I2Br in C2, no. 5 by r²SCAN+D3(BJ) (remark: without LO-TO splitting) -> top optical phonon 168 cm⁻¹
monoclinic tungsten diphosphide, (100) in-plane biaxial strain of +1.5% by DFT-r2SCAN (remark: without LO-TO splitting) -> top optical phonon 478 cm⁻¹ [expt.: unstrained WP2 (C2/m): highest zone-centre phonon = 508 cm⁻¹ (single crystal, Raman scattering)]
Ga2AlBN4 in P3m1, no. 156 by DFT-PBEsol (remark: without LO-TO splitting) -> top optical phonon 1098 cm⁻¹
ordered YTe0.5S0.5 in R3m, no. 160 by DFT-PBEsol (remark: without LO-TO splitting) -> top optical phonon 314 cm⁻¹
rhombohedral bismuth selenide, -1.2% uniaxial strain parallel to [11-20] by HSE06+D3(BJ) (remark: without LO-TO splitting) -> top optical phonon 194 cm⁻¹ [expt.: unstrained Bi2Se3 (rhombohedral tetradymite, R-3m): highest zone-centre phonon = 178.2 cm⁻¹ (single crystal, 10 K, Raman scattering)]
SrMgZrPt2 in I-4m2, no. 119 by MACE-MPA-0 (machine-learned potential) (remark: without LO-TO splitting) -> top optical phonon 262 cm⁻¹
tricopper silicide in Pm-3m, no. 221 by PET-MAD-S 1.6 (machine-learned potential) (remark: without LO-TO splitting) -> top optical phonon 287 cm⁻¹
Ba2AuAlO4 in P4/mmm, no. 123 by MACE-MPA-0 (machine-learned potential) (remark: without LO-TO splitting) -> top optical phonon 568 cm⁻¹
MgCaSe2 in R3m, no. 160 by PET-OMat-S (machine-learned potential) (remark: without LO-TO splitting) -> top optical phonon 279 cm⁻¹
Bi3AlS6 in R3m, no. 160, fixed Bi3AlSe6 cell by rVV10 (remark: without LO-TO splitting) -> top optical phonon 293 cm⁻¹
InNiSn in P4/nmm, no. 129 by MACE-MPA-0 (machine-learned potential) (remark: without LO-TO splitting) -> top optical phonon 171 cm⁻¹
BeZn4Se5 in R3m, no. 160 by DFT-PBEsol (remark: without LO-TO splitting) -> top optical phonon 522 cm⁻¹